Computed values

Crystal & Space group & Case & Functional & Remark & Result & measured \\
\hline
Cu$_{2}$MgSiSe$_{3}$S & Pmn2$_{1}$, no. 31 & - & r2SCAN+rVV10 & - & formation energy -0.7 eV per atom & - \\
Bi$_{15}$Sc$_{16}$TaS$_{48}$ (bismuth scandium tantalum sulfide) & R3, no. 146 & - & DFT (r2SCAN) & - & bulk modulus 68 GPa & - \\
CuGeAsTe & R3m & (0001) surface & the study of adsorption in BEEF-vdW (on RPBE's structures) & - & spread of the adsorption energy of COOH over BEEF-vdW's ensemble 0.20 eV; spread of the adsorption energy of COOH less that of HCOO over BEEF-vdW's ensemble 0.28 eV; spread of the adsorption energy of HCOO over BEEF-vdW's ensemble 0.35 eV & - \\
intermetallic SrPdGa$_{3}$ (131) & Cmcm, no. 63 & - & DFT (PBEsol) & - & surface energy 1.0 J/m² & - \\
La2Ni & C2/m & (20-3) surface & DFT (r2SCAN) & perhaps lowered by a distortion & surface energy 0.7 J/m² & - \\
Ca$_{2}$Ga$_{2}$GeO$_{7}$ (001) & P2$_{1}$, no. 4 & - & DFT (r2SCAN) & - & surface energy 1.2 J/m² & - \\
Sc$_{2}$Co$_{3}$Si (scandium cobalt silicide) & P6$_{3}$/mmc, no. 194 & - & DFT (r2SCAN) & - & shear modulus 65 GPa; Young's modulus 169 GPa & - \\
La3YSc4O12 & Pm & (100) surface & DFT (r2SCAN) & - & surface energy 1.4 J/m² & - \\
PtZnSn & F-43m & (111) surface & DFT (r2SCAN) & - & surface energy 0.9 J/m² & - \\
Ag$_{2}$SiP$_{2}$ & I$\bar{4}$2d, no. 122 & - & DD-RSH-CAM with spin-orbit coupling & - & calculated excess of the least direct gap over the band gap by DD-RSH-CAM 0.31 eV & - \\
intermetallic LiMgPtAl & F$\bar{4}$3m, no. 216 & - & DFT (r2SCAN) & - & volume 15 Å³ per atom & - \\
intermetallic Tb$_{5}$Pd$_{2}$Bi & I4/mcm, no. 140 & - & DFT (r2SCAN) & 4f levels left out & calculated band gap 0.0 eV & - \\
Mg$_{4}$In$_{2}$N (magnesium indium nitride) & I4$_{1}$/amd, no. 141 & - & DFT (r2SCAN) & - & volume 18 Å³ per atom & - \\
CuHf$_{6}$N$_{4}$ (copper hafnium nitride) & P$\bar{3}$m1, no. 164 & - & DFT (r2SCAN) & - & volume 14 Å³ per atom & - \\
SrPtIn2 & Cmcm & - & r2SCAN+rVV10 & - & shear modulus 31 GPa; Young's modulus 81 GPa & - \\
orthorhombic DyAlO$_{3}$ & - & face: (0 0 1) & DFT (r2SCAN) & - & surface energy of the lowest termination of (001) 1.88 J/m² & - \\
VS$_{3}$ (vanadium sulfide) & P2$_{1}$/m, no. 11 & (10$\bar{2}$)-oriented surface & r2SCAN+rVV10 & may be polar & surface energy 0.4 J/m² & - \\
CuZn$_{16}$Sn$_{15}$Sb$_{16}$As$_{16}$ & P1, no. 1 & - & r2SCAN+rVV10 & - & volume 28 Å³ per atom & - \\
Mg$_{2}$Ir$_{3}$Si (magnesium iridium silicide) & R$\bar{3}$m, no. 166 & (20$\bar{2}$5)-oriented surface & DFT (r2SCAN) & - & surface energy 1.8 J/m² & - \\
Pt3Sn2 & P63/mmc & - & DFT (r2SCAN) & - & mean surface energy of the equilibrium shape 0.853 J/m²; share of the equilibrium shape on its main form of face 39 %; flatness of the equilibrium shape 1.3; elongation of the equilibrium shape 1; sphericity of the equilibrium shape 0.93; formation energy of a 5 nm particle -0.276 eV per atom & - \\
TlSrCl3 & Pnma & - & r2SCAN+rVV10 & - & volume 31 Å³ per atom & - \\
SrGa$_{2}$O$_{4}$ (strontium gallium oxide) & P2$_{1}$/c, no. 14 & - & hybrid DFT (HSE06) & - & calculated least direct gap 4.93 eV; calculated band gap with spin-orbit coupling 4.93 eV & SrGa2O4 (phase not stated): optical gap 4.7 eV (optical absorption) \\
α-LiGaO$_{2}$ & - & - & hybrid DFT (HSE06) & - & volume 9 Å³ per atom & LiGaO2 (Pna21): volume 10.75 Å³/atom (diffraction) \\
forsterite (Mg2SiO4) & Pnma & - & DFT (r2SCAN) & - & bulk modulus 132 GPa & bulk modulus 127.5 GPa (forsterite, ultrasonic) \\
Mg2ZrIn3 & Cmmm & (131) surface & BEEF-vdW, on RPBE's structures & - & adsorption energy of Cl by BEEF-vdW -1.96 eV & - \\
Bi$_{4}$GeSe$_{7}$ & P$\bar{3}$m1, no. 164 & - & HSE06+D3 & - & volume 26 Å³ per atom & - \\
Ba$_{3}$Bi$_{2}$Te$_{2}$S$_{4}$ & R$\bar{3}$m, no. 166 & - & r2SCAN+rVV10 & - & bulk modulus 37 GPa & - \\
LuAl3C3 & P63/mmc & - & hybrid DFT (HSE06) & - & calculated least direct gap 2.00 eV; calculated band gap with spin-orbit coupling 0.70 eV; density 5.72 g/cm³; energy above competing phases -89 meV/atom & - \\
Pd4Cu5Al & P4/mmm & - & DFT (r2SCAN) & - & density 9.83 g/cm³; energy above competing phases 30 meV/atom; cohesive energy 4.26 eV/atom; states at Fermi level 0.27 per eV per atom & - \\
Li7NbO6 & R3 & - & hybrid DFT (HSE06) & - & volume 9 Å³ per atom & - \\
laurite (RuS$_{2}$) & - & - & DFT (r2SCAN) & - & formation energy -0.7 eV per atom & formation enthalpy -48.1 kcal/mol, or -0.695 eV/atom (298 K) \\
Eu2IrH4 & I4/mmm & - & DFT (r2SCAN) & - & elongation of the equilibrium shape 1.04; flatness of the equilibrium shape 1; mean surface energy of the equilibrium shape 0.544 J/m²; formation energy of a 5 nm particle -0.610 eV per atom; sphericity of the equilibrium shape 0.85 & - \\